DFT results

PET-OMAD-S (machine-learned potential) run on marcasite-type FeP2 (Pnnm) (remark: without LO-TO splitting) finished: highest-frequency Γ mode without LO–TO splitting = 501 cm-1
r²SCAN run on hexagonal NiSb, +3% uniaxial strain along [0001] (remark: without LO-TO splitting) finished: highest-frequency Γ mode without LO–TO splitting = 226 cm-1
LDA run on hcp Ag (P63/mmc), at 1.5 GPa (remark: without LO-TO splitting) finished: highest-frequency Γ mode without LO–TO splitting = 211 cm-1
PET-OMAD-S (machine-learned potential) run on trigonal Ga3P2N (P3m1, No. 156) (remark: without LO-TO splitting) finished: highest-frequency Γ mode without LO–TO splitting = 557 cm-1
PET-OMAD-S (machine-learned potential) run on antifluorite Li2S (Fm-3m, No. 225), at 20 GPa (remark: without LO-TO splitting) finished: highest-frequency Γ mode without LO–TO splitting = 546 cm-1; vs experimental value: Li2S (Fm-3m) at ambient pressure: highest zone-centre phonon 373 cm⁻¹ (powder, Raman spectroscopy)
PBEsol run on rhombohedral GaInPAs (R3m, No. 160) (remark: without LO-TO splitting) finished: highest-frequency Γ mode without LO–TO splitting = 339 cm-1
GFN1-xTB (tight binding) run on iodargyrite (AgI), at 2 GPa (remark: without LO-TO splitting) finished: highest-frequency Γ mode without LO–TO splitting = 158 cm-1; vs experimental value: AgI (P63mc): highest zone-centre phonon 112 cm⁻¹ (nanostructure, Raman scattering)
PBEsol run on InAl2NAs2 (I-4m2) (remark: without LO-TO splitting) finished: highest-frequency Γ mode without LO–TO splitting = 433 cm-1
r²SCAN run on rhombohedral MoWN (R3m, No. 160), on the lattice of TaMoN (remark: without LO-TO splitting) finished: highest-frequency Γ mode without LO–TO splitting = 573 cm-1
r²SCAN run on rhombohedral Al2Mo3Ti3 (R32, No. 155) (remark: without LO-TO splitting) finished: highest-frequency Γ mode without LO–TO splitting = 337 cm-1
PBEsol run on CsCl-type IrLu (remark: without LO-TO splitting) finished: highest-frequency Γ mode without LO–TO splitting = 133 cm-1
PET-MAD-S 1.6 (machine-learned potential) run on TiTaCu2 (Fm-3m) (remark: without LO-TO splitting) finished: highest-frequency Γ mode without LO–TO splitting = 226 cm-1
PBEsol run on cubic Ag2Na (Fd-3m, No. 227) (remark: without LO-TO splitting) finished: highest-frequency Γ mode without LO–TO splitting = 221 cm-1
PET-OMAD-S (machine-learned potential) run on cubic W2Zr (Fd-3m, No. 227) (remark: without LO-TO splitting) finished: highest-frequency Γ mode without LO–TO splitting = 261 cm-1
PBEsol run on rock salt NbC (Fm-3m, No. 225) (remark: without LO-TO splitting) finished: highest-frequency Γ mode without LO–TO splitting = 542 cm-1; vs experimental value: zone-centre TO phonon 17 THz (zone-centre optical mode, TO and LO not distinguished)
PBEsol run on trigonal ZnSiN2 (P3m1, No. 156) (remark: without LO-TO splitting) finished: highest-frequency Γ mode without LO–TO splitting = 1005 cm-1